Calculated properties

formula	space group	case	experiment	method	remark	IP [eV]
ordered Hf0.5Zr0.5Se2	#12	two-dimensional crystal, 2-layer	-	HSE06@PBE	-	5.88
Ta2O5	#65	(0 1 0) surface plane, film thickness 19.5 Å	-	DFT-PBE	-	5.57
tetragonal AgGaS2	-	(1 1 0) surface plane, film thickness 7.9 Å	-	HSE06@PBE	-	6.75
BiSbSe2Te	#160	two-dimensional crystal, 2-layer	-	HSE06@PBE	-	5.65
Sn3SSe5	-	two-dimensional crystal	-	WC	doubtful	5.83
GeBiSbTe4	#160	two-dimensional crystal, 2-layer	-	r2SCAN+rVV10	doubtful	4.81
ZnSe	-	(1 1 0) surface plane, film thickness 10.1 Å	ionisation energy = 6.82 eV ((110) face)	DFT-HSE06	-	6.34
rock-salt LiCl	Fm-3m	(110) surface, 3.6 Å film	-	DFT-r2SCAN	-	7.33
ordered GaP0.2As0.8	#160	(11-20) surface plane, film thickness 6.0 Å	-	DFT (LDA)	-	5.19
HgTe	F-43m	(110) surface, 11.8 Å film	HgTe (F-43m): ionisation energy = 5.5 eV (photoelectric threshold)	DFT-PBEsol	-	4.95
Ga5AsSb4	Cm	(010) surface, 8.5 Å film	-	DFT (LDA)	-	4.68
β-Ge3N4	#176	(0001) surface plane, film thickness 4.6 Å	-	DFT-PBE	-	5.96
ordered GaSe0.5S0.5	#156	two-dimensional crystal, 3-layer	-	HSE06@PBE	doubtful	6.10
ordered In0.5Ga0.5S	-	Cd substituting for Ga in a sheet, site fraction 1/9	-	HSE06@PBE	doubtful	6.57
Sc3AlN4	R-3m	(11-20) surface, 7.8 Å film	-	DFT-PBE	-	3.37
Sb2Se2Te	#160	two-dimensional crystal, 1 ML	-	DFT-HSE06	doubtful	5.80
ScInO3	#148	(0001) surface plane, film thickness 9.6 Å	-	DFT-PBEsol	-	6.51
monoclinic NaOH	P21/m	(010) surface, 15.2 Å film	-	DFT-PBEsol	-	3.72
ordered GeSe0.5S0.5	-	two-dimensional crystal	-	MS2	-	4.80
chalcopyrite-type ZnSnSb2	-	(1 1 0) surface plane, film thickness 8.9 Å	-	DFT-r2SCAN	-	4.71
3C-SiC	F-43m	(110) surface, 15.5 Å film, hydrogen-capped	-	DFT-HSE06	-	5.69
PbSe	#63	two-dimensional crystal, 1 ML	-	DFT (LDA)	-	4.72
LaSO	#64	(1 1 0) surface plane, film thickness 10.9 Å	-	DFT (LDA)	-	3.53
ordered Sn0.25Si0.25Ge0.5	#122	(1 1 0) surface plane, hydrogen-terminated film, 8.3 Å thick	-	DFT (LDA)	-	4.67
GaP	-	(110) slab, ca. 8 Å thick, outermost phosphorus exchanged for arsenic	-	DFT-PBEsol	-	4.99
Hf2ZrS4Te2	-	neutral Hf-site vacancy in a sheet, 36 atoms/cell	-	DFT-PBE	-	5.69
rock-salt BaSe	-	(0 0 1) surface plane, film thickness 9.8 Å	BaSe (cubic, Fm-3m): ionisation energy = 4.7 eV (298 K, photoelectric threshold)	HSE06@PBE	-	4.82
HfSSe	#156	two-dimensional crystal, 5-layer	-	HSE06@PBE	-	6.14
TiPI	#156	two-dimensional crystal, 1 ML	-	PBE+D3(BJ)	doubtful	4.62
InGa2As2Sb	P3m1	(11-20) surface, 6.4 Å film	-	DFT-r2SCAN	-	5.13
Al3As2Sb	#156	(11-20) surface plane, film thickness 8.3 Å	-	DFT-r2SCAN	-	5.36
KCaCO3F	#187	(11-20) surface plane, film thickness 12.9 Å	-	DFT (LDA)	-	6.06